DFT results

GFN1-xTB (tight binding) gives Pt (+1.5% equibiaxial strain in (001)) a strain energy per atom of -0.794 meV atom⁻¹ and a mean in-plane normal stress in the tension-positive convention of -0.122 GPa.
rVV10 predicts that gamma-CuTi-type AgZr (+2.4% strain applied along the [110] axis) has a density of electronic states g(E) within roughly 0.2 eV on either side of the Fermi level of 0.597 states/eV per atom, a Fermi-surface average of v_F of 4.441 10⁵ m/s, a strain energy per atom of 4.640 meV atom⁻¹ and a stress along the uniaxial loading direction (positive for tension) of 2.966 GPa.
RPBE gives AlB2-type TaB2 (space group P6/mmm) a density of electronic states g(E) within roughly 0.2 eV on either side of the Fermi level of 0.328 states/eV per atom and a Fermi-surface average of v_F of 8.811 10⁵ m/s.
GGA-PBEsol gives NaInO2 (sodium indium oxide) (space group R-3m, rhombohedral) (remark: without LO-TO splitting) a highest phonon wavenumber at q = 0 (without LO–TO splitting) of 475 cm⁻¹.
r²SCAN gives rhombohedral GeTe a calculated minimum direct band gap of 0.846 eV.
GGA-PBEsol predicts that intermetallic TiTaVAl5 (space group P4/mmm, tetragonal) has a V/N of 15.3 Å³/atom.
GGA-PBEsol predicts that Al3P2As (space group I-4m2, tetragonal) has a speed of sound (shear waves, polycrystal) of 3.920 km s⁻¹ and a θ_D from the mean sound velocity of 469.1 K.
GGA-PBEsol predicts that Heusler InAu2Y has a cell parameter a of 6.882 Å, a mass per unit volume of 12.18 g/cc and a mean NN distance of 2.980 Å. In experiments on InAu2Y (Fm-3m), a = 6.893 Å (Heusler type, 298 K, cubic cell doubled relative to CsCl cell).
r2SCAN0 predicts that PbTiO3 (lead titanium oxide) (space group P4mm, tetragonal) (+2.25% equibiaxial strain in (001)) has a calculated bandgap of 3.88 eV.
GW (G₀W₀@PBE) gives wurtzite BP (+2% equibiaxial strain in (0001)) a calculated minimum direct band gap of 3.487 eV. In the lab, BP (F-43m) shows a smallest direct gap of 4.25 eV (film, photo- and electroreflectance).
SevenNet-0 (machine-learned potential) predicts that Ti4Al2CN (space group P-3m1) has a V/N of 13.6 Å³/atom.
GGA-PBEsol gives intermetallic TaW2 (space group I4/mmm, tetragonal) a formation enthalpy of -0.11 eV atom⁻¹.
GGA-PBEsol predicts that AlBNAs (space group R3m, rhombohedral) (-1% equibiaxial strain in (0001)) has a V/N of 12.2 Å³/atom.
HSE predicts that Rb2Te (rubidium telluride) (space group Fm-3m, cubic) (using the Rb2Se cell parameters) has a calculated minimum direct band gap of 3.424 eV.
mBJ gives cristobalite-type BAsO4 (space group I-4, tetragonal) an average electron effective mass of 1.00 m_e.
LAK predicts that Mo (space group Im-3m) has a density of electronic states g(E) within roughly 0.4 eV on either side of the Fermi level of 0.555 states/eV per atom.